Calculated properties

Compound, Space group, System, Method, Remark, Result, lab value
MgAuSn₂, "Cmcm, #63", -, LDA, -, volume per atom 22.6 A^3/atom, -
KLiNb2S6, R3, -, r²SCAN, -, mh* (harmonic average over directions) 0.800 m0, -
KHI₂, "R3̄m, #166", -, RPA@r2SCAN, -, formation energy per atom -0.89 eV atom⁻¹, -
ZnHg3STe3, Pmm2, -, GGA-PBEsol, -, volume per atom 30.2 A^3/atom, -
SrTiO3, R3m, -, LDA, doubtful, volume per atom 11.5 A^3/atom, SrTiO3 (Pm-3m): volume = 11.91 Å³/atom (diffraction)
Pb₂BiTaO₆, "P4/mmm, #123", pressurized to 8 GPa, GGA-PBEsol, -, calculated band gap 0.00 eV, -
C₂H₆Zn, "P2₁/c, #14", -, rVV10, doubtful, mh* (harmonic average over directions) 2.628 m0, -
Cd₄HfGeO₈, "C2/m, #12", -, HLE16, doubtful, mh* (harmonic average over directions) 2.444 m0, -
Pt₃PbSb₂, "Cmcm, #63", -, GGA-PBEsol, -, density of states within about 0.4 eV of the Fermi energy 0.457 states/eV per atom, -
TaNbCo₄, "P3̄m1, #164", "P3̄m1-ordered, unlike-pair fraction 62%", HSE06, -, density of states within about 0.4 eV of the Fermi energy 0.495 states/eV per atom; degree of spin polarisation around EF -1.13 %; largest on-site spin moment 2.171 μB, -
LiH₃NBr, "P2₁, #4", in the unit cell of LiH₃NI, HSE06+BSE, -, ground-state direct-exciton binding energy 1.086 eV; energy of the first bright exciton 4.276 eV; real part of the complex refractive index at 589 nm with excitonic effects 1.740, -
GeSiO₄, "Cmmm, #65", -, MACE-MPA-0 (machine-learned potential), -, volume per atom 8.9 A^3/atom, -
Sc₅Co₄Pb, "P4/mmm, #123", -, LDA (VWN), -, calculated band gap 0.00 eV, -
Au₄CuIn, "F4̄3m, #216", -, r²SCAN, without LO-TO splitting, highest-frequency Γ mode without LO–TO splitting 233 cm^-1, -
C₁₈H₈N₄O₂, "C2/m, #12", pressurized to 1 GPa, HSE06+D3(BJ), -, calculated band gap 2.73 eV, -
Ni₄Rh, "I4/m, #87", -, SevenNet-l3i5 (machine-learned potential), without LO-TO splitting, highest-frequency Γ mode without LO–TO splitting 246 cm^-1, -
FeIr₂Zn, "R3̄m, #166", up-up-down-down spin configuration, HSE12s, doubtful, density of states within about 0.4 eV of the Fermi energy 0.343 states/eV per atom; total energy with respect to the ferromagnetically initialised state 132.3 meV per Fe atom, -
MgZn₃Se₃Te, "P3m1, #156", -, GGA-PBEsol, without LO-TO splitting, highest-frequency Γ mode without LO–TO splitting 303 cm^-1, -
Ti₃RuZn₂, "I4/mmm, #139", "I4/mmm-ordered, unlike-pair fraction 56%", GGA-PBEsol, -, relative energy vs. P4/mmm ordering 28.13 meV/atom, -
full-Heusler ZrCo₂Ga, "Fm3̄m, #225", -, r²SCAN, -, magnetic moment 0.26 μ_B/atom, -
K2HgCl4, C2/m, -, r²SCAN, without LO-TO splitting, highest-frequency Γ mode without LO–TO splitting 261 cm^-1, -
VSnS₄, "I4̄, #82", -, PBEsol+DMFT, -, calculated band gap 0.00 eV, -
Ti₂CoPt₂CuAl₂, "P4̄m2, #115", shear strain of +4.5% between the [001] and [100] directions, PBEsol+DMFT, not the ground state, highest long-lived on-site d-electron moment in the paramagnetic (PM) phase 1.287 μB; largest instantaneous d-shell moment m_inst 1.678 μB, -
Sr₂ScO₃F, "P4/nmm, #129", -, GGA-PBEsol, -, formation energy per atom -3.34 eV atom⁻¹, -
KZnSbBr₂Cl₄, "C2, #5", -, HSE06, -, calculated band gap 3.98 eV, -
ZnSc2HfO6, P-6m2, -, HSEsol, -, calculated direct band gap 1.056 eV, -
Al₃S₄, "C2/m, #12", -, GGA-PBEsol, -, bulk elastic modulus 74 GPa, -
HfZrSi₂C₄, "P3m1, #156", biaxially strained by +1.5% in the (0001) plane, r²SCAN, -, onset energy of strong light absorption (abs. coeff. 10/μm) 1.339 eV; R(589 nm) 27.15 %; refractive index at 589 nm 2.836; extinction coefficient at 589 nm 0.926; refractive index at 193 nm 2.545; extinction coefficient at 193 nm 2.295, -
NbSnS2Se2, P-3m1, -, r2SCAN+D3(BJ), -, lattice constant a 3.582 Å; c-axis length 12.08 Å; ρ 5.364 g cm⁻³; average nearest-neighbour interatomic distance 2.582 Å; minimum first-shell coordination distance d_min of Se 2.615 Å; longest Se–neighbour distance in the first coordination sphere 2.615 Å, -
Zr₂Au₂Al₃Ga, "Fmmm, #69", -, PET-MAD-S 1.6 (machine-learned potential), -, bulk elastic modulus 110 GPa, -
SiSe₂, "Ibam, #72", "+1.5% [100] uniaxial strain, lateral dimensions fixed", r2SCAN+D3(BJ), doubtful: it relaxed to a cell whose proportions differ from the given one's by over 8%, mh* (harmonic average over directions) 1.356 m0; E(ε) − E(0) 0.206 meV/atom; tension-positive uniaxial stress 0.206 GPa, -
Ti2InN, P63/mmc, -, GGA-PBEsol, -, density of states within about 0.2 eV of the Fermi energy 0.564 states/eV per atom, -